DFT results

- copper(I) tetracyanoborate (CuBC4N4) [P-43m]: OFR2 calculated direct gap Eg,dir 3.409 eV
- ordered In0.5Ga0.5N [P3m1], -3% uniaxial strain along [0001]: evGW@r²SCAN calculated direct gap Eg,dir 1.610 eV [experiment: In0.5Ga0.5N (alloy, wurtzite, P63mc): band gap 1.75 eV (film, 295 K, optical absorption)]
- lanthanum niobate (LaNbO4) [I4_1/a]: HISS+SOC calculated direct gap Eg,dir 6.661 eV [experiment: LaNbO4 (monoclinic fergusonite, C2/c): band gap 4.35 eV (powder, UV-vis diffuse reflectance)]
- ordered Zn0.4Cd0.6S0.2Se0.8 [Imm2], +1.5% biaxial strain in the (001) plane, other dimensions held: M06 (remark: doubtful: the k-mesh, or the interpolation on it, may be too coarse) calculated direct gap Eg,dir 2.097 eV
- AlSi3C3N [Pm]: M08-HX calculated direct gap Eg,dir 6.801 eV
- H4SnN2F2 [C2/m]: LDA calculated direct gap Eg,dir 3.145 eV
- Rb4MgP2 [R-3m]: HSE06 calculated direct gap Eg,dir 1.195 eV
- Ba3MgO4 [Cmmm]: DSH calculated direct gap Eg,dir 4.525 eV